Calculated properties

Compound & Symmetry & Case & Functional & Remark & Result & observed \\
\hline
ordered Sn0.25Ge0.75 & Cm, monoclinic & - & GFN1-xTB (tight binding) & - & volume 26.2 Å³ per atom & - \\
Cu3TaSe2S2 & Cmm2, orthorhombic & - & HSE06 & - & calculated band gap 2.63 eV & - \\
ilmenite-type ZnSnO3 (0001) & R-3, rhombohedral & 9.4 Å film & PBE+D3 & - & electron affinity 4.53 eV & - \\
CoCu (11-20) & P-6m2, hexagonal & 8.7 Å film & r²SCAN & doubtful: it includes the strain energy of another functional's geometry & surface energy 2.17 J/m² & - \\
ordered In0.5Ga0.5Se & P3m1, trigonal & two-dimensional crystal, 2 layers & r²SCAN & - & ionization potential 5.94 eV & - \\
Ti3IrSi4 & Pmc21 & neutral Si vacancy (site 1 of 4), 32-atom cell & PBE & - & density of states within about 0.4 eV of the Fermi level 0.595 states/eV per atom & - \\
MgIr2Si (110) & Fm-3m, cubic & 4.2 Å film & optB88-vdW & doubtful: it includes the strain energy of another functional's geometry & surface energy 1.37 J/m² & - \\
ordered Ta0.6Nb0.4C & Immm, orthorhombic & - & PBEsol & - & lattice constant a 3.146 Å; lattice constant b 4.446 Å; lattice constant c 15.70 Å; density 11.93 g/cm³; mean distance to the nearest neighbour 2.219 Å; mean distance from C to its 6 nearest neighbours 2.223 Å & - \\
rhombohedral GeSe (11-20) & - & 9.8 Å film & HSE06@PBE & - & calculated smallest direct gap 1.145 eV & bulk GeSe (Pnma): smallest direct gap 1.15 eV (single crystal, room-temperature absorption) \\
MoFeGa2Ge2 & P-4m2 & - & LDA & - & net magnetic moment 0.37 μB per atom & - \\
BiSb5Te6 & P3m1, trigonal & Se_{Te} (site 1 of 6), 1 in 18 & PBE+D3 & - & calculated gap between filled and empty levels 0.072 eV & - \\
In3GaAl2P6 & P-4m2, tetragonal & In_{Al}^{×}, 24-atom cell, from the pure elements & PBE & - & formation energy 0.81 eV & - \\
CGe4Si7 & Cm, monoclinic & Ge_{i}^{×}, 36-atom cell & GFN1-xTB (tight binding) & - & density of states within about 0.4 eV of the Fermi level 0.124 states/eV per atom & - \\
CoCu3 & Fm-3m, cubic & - & r²SCAN & - & net magnetic moment 0.49 μB per atom & - \\
ordered NbMoS0.5Se3.5 & P3m1, trigonal & P_{Se} (site 5 of 7), 1 in 21 & PBE+D3(BJ) & doubtful & density of states within about 0.4 eV of the Fermi level 0.462 states/eV per atom & - \\
InAl2AsSb2 & I-4m2, tetragonal & - & PBEsol+D3(BJ) & - & calculated smallest direct gap 0.423 eV & - \\
Ti5Nb & P6/mmm & Hf substituting for Ti (14-fold site), 1 in 30 & PBE & - & substitution energy 0.06 eV & - \\
Cu2InGaO4 & P-3m1 & neutral Li interstitial, 32-atom cell, from the pure elements & PBE+D3(BJ) & doubtful: it includes the strain energy of another functional's geometry & formation energy -0.37 eV & - \\
KLaTi2O6 & Amm2, orthorhombic & V_{K}^{×}, 40-atom cell & r2SCAN+D3(BJ)-ATM & - & calculated widest gap near the Fermi level 2.354 eV; calculated gap between filled and empty levels 0.000 eV & - \\
MnTe2 & Pa-3 & Bi substituting for Te, 1 in 16 & PBEsol & not the ground state & lattice constant a 6.537 Å; mean distance from the doped site to its 4 nearest neighbours 2.840 Å; change in volume per atom 12.21 % & - \\
ordered LiTa0.5Nb0.5O3 & R3, rhombohedral & V_{Li}^{×} (site 1 of 2), 40-atom cell, from the pure elements & PBEsol & - & formation energy 5.63 eV & - \\
Ti2CN & Cmmm, orthorhombic & - & PBE & - & density of states within about 0.4 eV of the Fermi level 0.312 states/eV per atom & - \\
Ge7Si & Pmn21 & - & HSE06 & - & calculated widest gap near the Fermi level 0.562 eV; calculated gap between filled and empty levels 0.562 eV & - \\
ordered InTe0.25Se0.5S0.25 & R3m, rhombohedral & V_{In}^{×} (site 3 of 4), 32-atom cell, from the pure elements & PBE+D3 & doubtful: it includes the strain energy of another functional's geometry & formation energy 2.44 eV & - \\